Calculated properties

Calculations on substitutional W on the Nb site in YNbO₄ (P2/c) (1 out of 4) with DFT-LDA yield a total magnetic moment per cell of 1 μ_B and a largest on-site spin moment of 0.667 μ_B.
Calculations on a neutral vacancy on the P sublattice (site 1 of 3) in Li₃AgBe₄P₄ (I4mm) (periodic cell with 24 atoms) with RPBE yield a total magnetic moment per cell of 0.925 μ_B and a largest on-site spin moment of 0.100 μ_B.
Calculations on a neutral S vacancy (next to 2 Nb and 1 W) in a sheet of NbWS4 (36-atom cell, from the pure elements) with PET-OMAD-S (machine-learned potential) yield a defect formation energy of 2.99 eV.
With DFT (PBEsol), we obtain for the (100) Sc₃Pb surface (I4/mmm) (6.5 Å slab) a N(E) within ~0.2 eV of E_F of 1.747 states/eV per atom.
With optB88-vdW, we obtain for NbMoCN (P3m1) a N(E) within ~0.4 eV of E_F of 0.317 states/eV per atom.
Calculations on the (10-10) Mg₅ZnO₆ surface (P31m) (9.9 Å slab) with DFT (PBE) yield a calculated smallest direct gap of 2.734 eV.
Calculations on the (11-20) ordered CdS₀.₅Se₀.₅ surface (R-3m) (6.0 Å slab) with SevenNet-l3i5 (machine-learned potential) yield an E_surf of 0.60 J m-2.
Calculations on the (11-20) WC-type MoP surface (11.3 Å slab) with PET-OMat-S (machine-learned potential) yield an E_surf of 2.29 J m-2.
Calculations on Ta₂WSi₆ (C222) with PW91 (remark: doubtful: it includes the strain energy of another functional's geometry) yield a ΔH_f of -0.35 eV/atom.
With r2SCAN meta-GGA, we obtain for K₃B₂TaNb₂O₁₂ (Amm2) a ΔH_f of -2.83 eV/atom.
With MACE-MPA-0 (machine-learned potential), we obtain for a neutral Ti-on-W antisite in Ti2WSi6 (C222) (36-atom cell, from the pure elements) a defect formation energy of -0.52 eV.
With DFT (PBE), we obtain for HfZrTi2S8 (P1) a cell volume per atom of 18.8 Å³ per atom.
With PET-OMat-S (machine-learned potential), we obtain for InGa3N2As2 (Fmm2) a bulk elastic modulus of 86 GPa.
With DFT-LDA, we obtain for the (100) Sn₃Se₂Te surface (Immm) (4.4 Å slab) an ionization potential of 4.68 eV.
With DFT-LDA, we obtain for SnMoS₂Se₂ (Cm) a calculated band gap of 0.00 eV.
In experiments on GeSe2 (P21/c), the formation enthalpy is -102 kJ/mol (by combustion calorimetry in fluorine). Calculations on GeSe₂ (Fdd2) with LAK (remark: doubtful: it includes the strain energy of another functional's geometry) yield a ΔH_f of -0.24 eV/atom.
Calculations on C11b Ti₂Pd with DFT (PBEsol) yield a ΔH_f of -0.47 eV/atom.
With LAK, we obtain for ordered BeSe₀.₇₅S₀.₂₅ (P-43m) a frequency of the highest optical mode at Γ in the computed cell of 633.9 cm^-1 and an E_mix (ref. BeSe and BeS, both F-43m) of 13.28 meV atom⁻¹.
Calculations on the (010) NbWMo surface (Fmm2) (6.8 Å slab) with DFT (PBEsol) yield an E_surf of 3.17 J m-2.
Experiment gives AuCl (I41/amd) a formation enthalpy of -35 kJ/mol (298 K, thermochemical tables). Calculations on AuCl (I4₁/amd) with r2SCAN+D3(BJ) (remark: doubtful: it includes the strain energy of another functional's geometry) yield a ΔH_f of -0.29 eV/atom.
With DFT-LDA, we obtain for an isolated sheet of BN a CBM depth below vacuum of 1.53 eV.
Calculations on substitutional Ta on the Nb site in ordered Nb₃Al₀.₅In₀.₅ (Pm-3) (16.7% Ta doping) with PBE+SOC yield a N(E) within ~0.4 eV of E_F of 1.268 states/eV per atom.
With WC, we obtain for the (110) Ti₄CN₃ surface (P4/mmm) (8.5 Å slab) an E_vac − E_F of 3.09 eV.
With DFT (PBE), we obtain for the (101) RuNi surface (P4/mmm) (8.5 Å slab) a calculated band gap of 0.00 eV.
Calculations on Ta substituting for Mo (next to 6 S) in Mo3CrS4Se4 (P3m1) (1 in 9) with PET-OMat-S (machine-learned potential) (remark: doubtful: it includes the strain energy of another functional's geometry) yield an energy of substitution of -0.57 eV.
With PBE0@PBE, we obtain for the (010) ordered Ge₀.₅Si₀.₅O₂ surface (P2₁/c) (8.7 Å slab) a calculated band gap of 5.55 eV.
With PBE+D3, we obtain for the (10-10) Mg₂CdO₃ surface (P-3m1) (8.1 Å slab) an E_vac − E_F of 3.69 eV.
With DFT (PBE), we obtain for the (11-20) Li₄AgCuSb₂ surface (R3m) (6.9 Å slab) an ionization potential of 3.65 eV.
Calculations on the (100) Hf₃Ge₂ surface (P4/mbm) (7.1 Å slab) with rVV10 (remark: doubtful: it includes the strain energy of another functional's geometry) yield an E_surf of 2.21 J m-2.
With PET-MAD-S 1.6 (machine-learned potential), we obtain for Mg₃Se₂S (Cmc2₁) a bulk elastic modulus of 51 GPa.
With DFT-LDA, we obtain for the (111) CaF2-type CoSi₂ surface (18.6 Å slab) (remark: doubtful: it includes the strain energy of another functional's geometry) an E_surf of 1.78 J m-2.
Calculations on a sheet of SnGeSe2 (Pmc21) (3 layers) with DFT-LDA (remark: doubtful) yield a CBM depth below vacuum of 4.69 eV.